Calculated properties

TiS (P-6m2); r²SCAN; highest mode slope: 3.8 cm-1/GPa; highest mode Gruneisen parameter: 1.46; least Gruneisen parameter of modes from 50 cm-1: 1.46; bulk modulus: 147 GPa
NiBi3 (Pnma); r2SCAN+rVV10; highest mode slope: -0.8 cm-1/GPa; highest mode Gruneisen parameter: -0.15; bulk modulus: 39 GPa
SrCu2Ga (R-3m); r²SCAN; highest mode slope: 5.5 cm-1/GPa; highest mode Gruneisen parameter: 1.43; least Gruneisen parameter of modes from 50 cm-1: 1.1; bulk modulus: 58 GPa
NbIr (P4/mmm); r²SCAN; highest mode slope: 2.1 cm-1/GPa; highest mode Gruneisen parameter: 2.75; least Gruneisen parameter of modes from 50 cm-1: 2.75; bulk modulus: 274 GPa; vs observed: bulk modulus 301 GPa (CuAu type)
D019 Ti3In (P63/mmc); r²SCAN; highest mode slope: 2.7 cm-1/GPa; highest mode Gruneisen parameter: 1.16; least Gruneisen parameter of modes from 50 cm-1: 0.8; bulk modulus: 116 GPa
CuAu-ordered Ga2SbAs; r2SCAN+rVV10; highest mode slope: 4.6 cm-1/GPa; highest mode Gruneisen parameter: 1.17; least Gruneisen parameter of modes from 50 cm-1: -1.5; bulk modulus: 64 GPa
double perovskite NaLa2TaO6; r²SCAN; highest mode slope: 4.5 cm-1/GPa; highest mode Gruneisen parameter: 0.66; least Gruneisen parameter of modes from 50 cm-1: 0.39; bulk modulus: 108 GPa
RbTl(SO4)2 (R32); r²SCAN; highest mode slope: 11.3 cm-1/GPa; highest mode Gruneisen parameter: 0.21; least Gruneisen parameter of modes from 50 cm-1: 0.03; bulk modulus: 24 GPa
double perovskite Ca2MnWO6; r2SCAN+U; highest mode slope: 3.4 cm-1/GPa; highest mode Gruneisen parameter: 0.62; least Gruneisen parameter of modes from 50 cm-1: 0.47; bulk modulus: 145 GPa
Li2CdGeS4 (Pmn21); r²SCAN; highest mode slope: 11.4 cm-1/GPa; highest mode Gruneisen parameter: 1.15; least Gruneisen parameter of modes from 50 cm-1: -1.1; bulk modulus: 42 GPa
Zr4Al3 (P6/mmm); r²SCAN; highest mode slope: 5.6 cm-1/GPa; highest mode Gruneisen parameter: 1.60; least Gruneisen parameter of modes from 50 cm-1: 0.4; bulk modulus: 112 GPa
orthorhombic BeSiN2; r²SCAN; highest mode slope: 3.5 cm-1/GPa; highest mode Gruneisen parameter: 0.87; least Gruneisen parameter of modes from 50 cm-1: 0.03; bulk modulus: 236 GPa
Ba2Mn(OH)6 (P21/c); r2SCAN+U; highest mode slope: -6.9 cm-1/GPa; highest mode Gruneisen parameter: -0.08; least Gruneisen parameter of modes from 50 cm-1: -0.2; bulk modulus: 44 GPa
FeSb2Se4 (C2/m); r2SCAN+rVV10; highest mode slope: 5.2 cm-1/GPa; highest mode Gruneisen parameter: 0.59; least Gruneisen parameter of modes from 50 cm-1: -0.63; bulk modulus: 27 GPa
In2TeSe2 (I41md); r2SCAN+rVV10; highest mode slope: 8.2 cm-1/GPa; highest mode Gruneisen parameter: 0.63; least Gruneisen parameter of modes from 50 cm-1: -0.2; bulk modulus: 18 GPa
Zr3SiO8 (I-42m); r²SCAN; highest mode slope: 3.6 cm-1/GPa; highest mode Gruneisen parameter: 0.96; least Gruneisen parameter of modes from 50 cm-1: 0.15; bulk modulus: 227 GPa
SrCuO2 (Cmcm); r²SCAN; highest mode slope: 4.2 cm-1/GPa; highest mode Gruneisen parameter: 0.68; least Gruneisen parameter of modes from 50 cm-1: -1.6; bulk modulus: 91 GPa
α-cristobalite SiO2 (P41212); r²SCAN; highest mode slope: -15.0 cm-1/GPa; highest mode Gruneisen parameter: -0.19; least Gruneisen parameter of modes from 50 cm-1: -0.24; bulk modulus: 15 GPa; vs observed: bulk modulus 11.5 GPa (single crystal, X-ray diffraction under pressure)
ZrTaC2 (R-3m); r²SCAN; highest mode slope: 3.0 cm-1/GPa; highest mode Gruneisen parameter: 1.23; least Gruneisen parameter of modes from 50 cm-1: 1.23; bulk modulus: 283 GPa
LaNi2AsN (Cmcm); r²SCAN; highest mode slope: 6.0 cm-1/GPa; highest mode Gruneisen parameter: 1.69; least Gruneisen parameter of modes from 50 cm-1: 1.01; bulk modulus: 148 GPa
CsMgPO4 (P21/c); r²SCAN; highest mode slope: 7.1 cm-1/GPa; highest mode Gruneisen parameter: 0.24; least Gruneisen parameter of modes from 50 cm-1: -0.2; bulk modulus: 39 GPa
Ga(NH3)F3 (Aem2); r2SCAN+rVV10; highest mode slope: 2.2 cm-1/GPa; highest mode Gruneisen parameter: 0.03; least Gruneisen parameter of modes from 50 cm-1: -0.2; bulk modulus: 54 GPa
Re3P4 (C2/m); r²SCAN; highest mode slope: 2.9 cm-1/GPa; highest mode Gruneisen parameter: 1.25; least Gruneisen parameter of modes from 50 cm-1: 0.45; bulk modulus: 196 GPa
NdAl3(BO3)4 (R32); r²SCAN; highest mode slope: 5.0 cm-1/GPa; highest mode Gruneisen parameter: 0.70; least Gruneisen parameter of modes from 50 cm-1: -0.06; bulk modulus: 191 GPa
Gd3Al5O12 (Ia-3d); r²SCAN; highest mode slope: 4.8 cm-1/GPa; highest mode Gruneisen parameter: 1.04; least Gruneisen parameter of modes from 50 cm-1: 0.62; bulk modulus: 185 GPa
LaPd2Si2 (I4/mmm); r²SCAN; highest mode slope: 8.2 cm-1/GPa; highest mode Gruneisen parameter: 2.91; least Gruneisen parameter of modes from 50 cm-1: 1.6; bulk modulus: 127 GPa
Sr2MgMoO6 (I4/m); r²SCAN; highest mode slope: 5.9 cm-1/GPa; highest mode Gruneisen parameter: 1.03; least Gruneisen parameter of modes from 50 cm-1: 0.64; bulk modulus: 143 GPa
WMoSe4 (Cmm2); r2SCAN+rVV10; highest mode slope: 1.7 cm-1/GPa; highest mode Gruneisen parameter: 0.17; least Gruneisen parameter of modes from 50 cm-1: -0.1; bulk modulus: 35 GPa
3R-NbSe2; r2SCAN+rVV10; highest mode slope: 1.2 cm-1/GPa; highest mode Gruneisen parameter: 0.14; least Gruneisen parameter of modes from 50 cm-1: 0.14; bulk modulus: 35 GPa; vs observed: NbSe2 (P63/mmc): bulk modulus 41 GPa
MnCu4Sn (F-43m); r²SCAN; highest mode slope: 5.5 cm-1/GPa; highest mode Gruneisen parameter: 2.08; least Gruneisen parameter of modes from 50 cm-1: 1.1; bulk modulus: 126 GPa
Ti3SiC2 (P63/mmc); r²SCAN; highest mode slope: 3.6 cm-1/GPa; highest mode Gruneisen parameter: 1.03; least Gruneisen parameter of modes from 50 cm-1: 0.95; bulk modulus: 193 GPa; vs observed: bulk modulus 206 GPa (diamond-anvil cell XRD)
Mo3Pd2N (P4132); r²SCAN; highest mode slope: 4.5 cm-1/GPa; highest mode Gruneisen parameter: 2.39; least Gruneisen parameter of modes from 50 cm-1: 1.64; bulk modulus: 286 GPa; vs observed: bulk modulus 333 GPa (cubic, 300 K, high-pressure powder XRD in diamond-anvil cell)